First-principles data

## tetragonal Er₂TeO₆ [No. 136]
HSE06 results
remark: 4f levels left out
calculated band gap: 4.69 eV

## monoclinic strontium chromate [No. 14]
HSE06 results
calculated band gap: 4.28 eV
experiment: band gap 2.44 eV (powder, UV-visible diffuse reflectance)